DFT results

[PBE0] orthorhombic AlBNP (Pmc2₁, no. 26), biaxial ε∥ = +1.5%, (100) plane: computed minimum direct energy gap = 2.651 eV
[r2SCAN+rVV10+SOC] fergusonite NbLaO₄ (C2/c, no. 15), uniaxially strained by +1.6% along [001]: computed minimum direct energy gap = 4.513 eV; vs experimental value: unstrained NbLaO4 (monoclinic fergusonite, C2/c): band gap = 4.35 eV (powder, UV-vis diffuse reflectance)